crystal	symmetry	system	method	remark	result	observed
Heusler YAu2In	Fm-3m	-	HSE06	doubtful	mean Fermi velocity 9.641 10⁵ m/s	-
CaLiPb	I4/mmm	-	r²SCAN	-	computed band gap 0.00 eV	-
tetragonal Ti3MoGa2	P4/mmm, tetragonal	-	HSE06	-	density of states within about 0.2 eV of the Fermi level 0.372 states/eV per atom	-
monoclinic CsKWO2F4	Cm, monoclinic	-	r²SCAN	-	density 4.753 g/cm³; mean distance to the nearest neighbour 2.101 Å; lattice constant b 5.965 Å; β of the conventional cell 91.42 °; mean distance from K to its 12 nearest neighbours 3.157 Å	-
monoclinic Cd2Sn2AsSb3	C2, monoclinic	[100] axis strained uniaxially by +3%	GAM	-	volume 36.8 Å³ per atom	-
ZrPtNiGa	P-6m2	-	r²SCAN	-	density 10.83 g/cm³; mean distance to the nearest neighbour 2.577 Å; lattice constant a 4.179 Å; lattice constant c 8.411 Å; mean distance from the Zr site to its first shell of neighbours 2.872 Å	-
hexagonal CaZnGa	P6_3/mmc, hexagonal	-	HSEsol	without LO-TO splitting	top optical phonon 206 cm⁻¹	-
rutile SnO2	-	+1.2% (110) biaxial strain	PBEsol+D3	-	energy relative to the unstrained cell 5.476 meV/atom; mean in-plane stress, positive in tension 5.944 GPa	-
rhombohedral NaTe	R3m, rhombohedral	-	HSE06	-	volume 32.5 Å³ per atom	-
A15 Ti3Ir	-	+3.6% (001) biaxial strain	SevenNet-l3i5 (machine-learned potential)	-	lowest optical phonon at the zone centre (negative if imaginary) 77.93 cm⁻¹	-
TiN	F-43m	-	LDA	-	volume 11.5 Å³ per atom	TiN (Fm-3m): volume 9.51 Å³/atom (diffraction)
hexagonal PuCl3	P6_3/m, hexagonal	+3% (0001) biaxial strain	HSE06	-	net moment 1.25 μB per atom	-